When RbAuIBr2 (P-1) is calculated with PBEsol (remark: doubtful: the gap is so narrow that the bands may be inverted), the m_e* is 0.11 m0.

When calcium dicarbide-I (I4/mmm) is calculated with HSE06@PBE, the computed lowest direct bandgap is 3.766 eV.

We ran WC on the (11-20) surface of 2H-CuAlO2 (P63/mmc) (7.1 Å film) and found that its computed lowest direct bandgap is 1.621 eV.

We ran r2SCAN on GeC (germanium carbide) (R-3m) and found that its computed energy gap is 0.67 eV.

When the (110) facet of Ga4Pt (Ccce) (5.0 Å thin film) is calculated with r2SCAN (remark: doubtful: it includes the strain energy of another functional's geometry), the surface formation energy is 0.67 J m-2.

We ran PBE on the (110) facet of Heusler AlRu2Nb (4.4 Å thin film) and found that its WF is 4.60 eV.

When the point defect Te(Br) in NaLiClBr (R3m) (-1.5% biaxial strain in the (0001) plane, 1/7 doping) is calculated with optB86b-vdW, the net spin magnetisation per cell is 1 μ_B and the maximum site-projected spin moment is 0.388 μ_B.

We ran rSCAN on the (100) surface of Ga3AsSb2 (I-4m2) (6.3 Å film) (remark: doubtful: it includes the strain energy of another functional's geometry) and found that its surface formation energy is 0.61 J m-2.

Measurements on AlN (F-43m) find a smallest direct gap of 5.93 eV (film, spectroscopic ellipsometry). We ran HSE06+D3(BJ) on the (001) facet of B1 aluminium nitride (22.2 Å thin film) and found that its computed lowest direct bandgap is 4.260 eV.

We ran LDA on the neutral point defect V(Ga) in AlGaP2 (R3m) (28-atom cell, chemical potentials of the pure elements) (remark: doubtful: it includes the strain energy of another functional's geometry) and found that its ΔE_f is 4.86 eV.

We ran HSE06@PBE on In2PBr (Pmn21) and found that its computed energy gap is 1.43 eV.

When the neutral point defect Cd(Zn) in ZnMgCd2S3Te (Pm) (32-atom cell, chemical potentials of the pure elements) is calculated with AM05 (remark: doubtful: it includes the strain energy of another functional's geometry), the ΔE_f is 0.32 eV.

When the (0001) facet of Pb2Mo (P6_222) (15.1 Å thin film) is calculated with PBEsol0, the WF is 4.12 eV.

We ran PBEsol on A15 GaNb3 and found that its E_form is -0.21 eV per atom.

We ran PBE on the (11-20) facet of Sn2AlAu (P-3m1) (9.0 Å thin film) and found that its density of states within about 0.2 eV of the Fermi energy is 0.358 states/eV per atom.

We ran r2SCAN on the point defect O(N) in MoTaCN (P-6m2) (site fraction 1/8) (remark: doubtful: it includes the strain energy of another functional's geometry) and found that its substitutional energy is -1.51 eV.

We ran PBEsol on the (100) facet of B11 AgZr (5.2 Å thin film) and found that its WF is 3.63 eV.

When Ti2HfC3 (P-3m1) is calculated with r2SCAN, the computed energy gap is 0.00 eV.

We ran LDA on the point defect Sb(Sn) in SnGe7 (P3m1) (site fraction 1/4) and found that its computed electronic gap between occupied and empty levels is 0.000 eV.

When güggenite (Cu2MgO3) is calculated with PBEsol, the density of states within about 0.4 eV of the Fermi energy is 0.347 states/eV per atom.

When the (001) surface of ZrVP (Pnma) (3.9 Å film) is calculated with PBEsol, the WF is 3.92 eV.

When the point defect Mn(Co) in NiCoSi4 (R-3m) (site fraction 1/4) is calculated with PBEsol, the substitutional energy is 1.15 eV.

When the (010) surface of Cu2SnS3 (Cc) (11.6 Å film) is calculated with PET-OMAD-S (machine-learned potential), the surface formation energy is 0.45 J m-2.

We ran PBE+D3(BJ) on SnMg2Br6 (C2/m) (remark: without LO-TO splitting) and found that its highest optical phonon frequency at Γ is 276 1/cm.

When Mg0.5Zn0.5O (alloy) is measured, the band gap is 4.5 eV (film). When the point defect Cu(Mg) in ZnMgO2 (R-3m) (in-plane biaxial strain of -1.6%, (0001) orientation (pseudocubic {111}), 1-in-7 substitution) is calculated with r2SCANh, the computed maximum gap around the Fermi energy is 1.774 eV, the computed electronic gap between occupied and empty levels is 0.000 eV, the net spin magnetisation per cell is 1 μ_B and the maximum site-projected spin moment is 0.613 μ_B.

We ran PET-MAD-S 1.6 (machine-learned potential) on the point defect Cl(Se) in MoSeTe (P-6m2) (site fraction 1/8) (remark: doubtful: it includes the strain energy of another functional's geometry) and found that its substitutional energy is 0.33 eV.

When InScN2 (R-3m) is calculated with PBEsol, the V/N is 11.8 Å3/atom.

When the (100) facet of Co2GeSi (P2_1) (13.4 Å thin film) is calculated with PBE (remark: doubtful: it includes the strain energy of another functional's geometry), the surface formation energy is 1.36 J m-2.

We ran r2SCAN+rVV10 on the point defect Te(Br) in BiBr3 (bismuth(III) bromide) (P-31m) (5.56% Te substitution) and found that its net spin magnetisation per cell is 1 μ_B and its maximum site-projected spin moment is 0.468 μ_B.

We ran PBE+rVV10L on Mn3IrN (R-3m) (remark: not the ground state) and found that its computed energy gap is 0.00 eV.

When In6As3Sb2P (P31m) is calculated with PET-OMAD-S+D3(BJ) (machine-learned potential), the compression modulus is 55 GPa.

When the (001) facet of AlTaO4 (aluminum orthotantalate) (C2/m) (18.4 Å thin film) is calculated with r2SCAN+D3(BJ)-ATM, the electron affinity (EA) is 2.83 eV.